DFT results

PET-OMat-S (machine-learned potential) predicts that WIrRu2O8 [P2/m] has an atomic volume of 11.1 Å3/atom.
PBEsol predicts that NiPt$_2$Pd$_3$Si$_2$Ge [Pm] has an atomic volume of 13.8 Å3/atom.
SevenNet-l3i5 (machine-learned potential) gives PbFCl-type BaFI an atomic volume of 30.6 Å3/atom. When it is measured, the volume is 28.74 Å³/atom (diffraction).
PBEsol predicts that SiCO4 [P1] has an atomic volume of 11.9 Å3/atom.
MACE-MPA-0 (machine-learned potential) predicts that TiVMnCo [P4mm] has an atomic volume of 12.5 Å3/atom.
PBE gives SnMg$_2$SiO$_6$ [R3] an atomic volume of 10.5 Å3/atom.
PBE gives Al2NP [P3m1] an atomic volume of 15.3 Å3/atom.
PBE predicts that RuIrO$_4$ [Cmmm] has an atomic volume of 10.8 Å3/atom.
r2SCAN+D3(BJ) gives PtHfSe$_3$Te [Pm] an atomic volume of 24.1 Å3/atom.
SevenNet-0 (machine-learned potential) gives Ca6SnGeO2 [Fm-3m] an atomic volume of 22.0 Å3/atom.
MACE-MPA-0 (machine-learned potential) gives Sn$_2$CuLi [P$\bar{3}$m1] an atomic volume of 21.3 Å3/atom.
PET-OMat-S+D3(BJ) (machine-learned potential) gives TeSe [P2] an atomic volume of 28.6 Å3/atom.
rigid-ion Morse (force field) predicts that scandium aluminate (ScAlO$_3$) [R3c] has an atomic volume of 10.0 Å3/atom. In experiments on ScAlO3 (Pnma), the volume is 9.30 Å³/atom (diffraction).
MACE-MPA-0 (machine-learned potential) predicts that C14 CrBe$_2$ has an atomic volume of 8.8 Å3/atom.
revPBE gives bronze-phase titanium dioxide an atomic volume of 12.4 Å3/atom. When TiO2 (P42/mnm) is measured, the volume is 10.41 Å³/atom (diffraction).
LDA gives Sr$_2$SeS [P4/mmm] an atomic volume of 27.4 Å3/atom.
PBEsol predicts that GeSi$_4$C [Imm2] has an atomic volume of 17.0 Å3/atom.
PET-OMAD-S (machine-learned potential) predicts that CuAl [P$\bar{6}$m2] has an atomic volume of 13.2 Å3/atom. Measurements on CuAl (C2/m) find a volume of 14.03 Å³/atom (diffraction).
PBE gives Al$_5$GaPAs$_5$ [Pm] an atomic volume of 23.1 Å3/atom.
r2SCAN+rVV10 gives InGaAs2 [P3m1] an atomic volume of 25.3 Å3/atom.
r2SCAN predicts that zincblende tin carbide [F$\bar{4}$3m] has an atomic volume of 16.1 Å3/atom.
PBE gives Ga$_4$As$_3$P [P$\bar{4}$3m] an atomic volume of 23.0 Å3/atom.
PET-OMAD-S (machine-learned potential) gives ZnGePAs [R3m] an atomic volume of 21.1 Å3/atom.
LDA predicts that Sn$_3$Ge$_3$Si$_2$ [Fmm2] has an atomic volume of 25.1 Å3/atom.